DFT results

Within SevenNet-l3i5+D3(BJ) (machine-learned potential), trigonal Te (space group P3121) (+2% uniaxial strain along [1-100]) is found to have a V/N of 32.3 A^3/atom. When unstrained Te (P3121) is measured, the volume is 33.99 Å³/atom (diffraction).
Within PBEsol, a freestanding sheet of hafnium vanadium selenide (Hf$_{2}$VSe$_{6}$) is found to have an average DOS within approximately ±0.2 eV of the Fermi level of 0.503 states/eV per atom, a spin polarization near the Fermi level of 80.66 % and a largest atomic spin magnetic moment of 1.089 Bohr magnetons.
Within PBEsol, a freestanding sheet of LiSbSe$_{2}$ is found to have a unit-cell edge length a of 3.978 angstrom, a nearest-neighbor distance averaged over all atoms of 2.663 angstrom, a thickness between the outermost atoms of 8.699 angstrom, a shortest Se nearest-neighbour distance of 2.509 angstrom and a first-shell Se bond distance (max.) of 2.945 angstrom.
Within EAM (force field), cubic W-Co compound WCo (space group #221) is found to have a highest Γ-point phonon frequency of the simulation cell of 239.5 cm-1.